First-principles data

Al5PAs2Sb2 (Cm), +1.2% uniaxial strain along [001] | GGA-PBE | d_max from Sb to its first coordination shell 2.697 Å | mean ε_trans -0.235 %
Mg5S3Te2 (I-4m2) | GGA-PBE | formation energy -1.16 eV per atom
AlSb (F-43m, cubic), under biaxial strain of +2.4% in the (111) plane | HSE06@PBE | calculated direct band gap 1.674 eV; vs lab value: unstrained AlSb (zincblende, F-43m): smallest direct gap 2.22 eV (298 K, electroreflectance)
TaVN2 (Imm2), -1.5% uniaxial strain along [010] | GGA-PBEsol | V/N 9.5 Å³ per atom
NTa (P63/mmc, hexagonal), under biaxial strain of -3% in the (0001) plane | PET-OMat-S (machine-learned potential) | V/N 10.4 Å³ per atom; vs lab value: unstrained NTa (P63/mmc): volume 9.89 Å³/atom (diffraction)
BiSbTe3 (R3m, rhombohedral) | SevenNet-l3i5+D3(BJ) (machine-learned potential) | formation energy -0.19 eV per atom
zinc-blende AsGa (F-43m, cubic) | HSE06 | calculated direct band gap 1.023 eV; vs lab value: band gap 1.4 eV (300 K)
AuAgI2 (R3m) | r²SCAN | calculated direct band gap 0.612 eV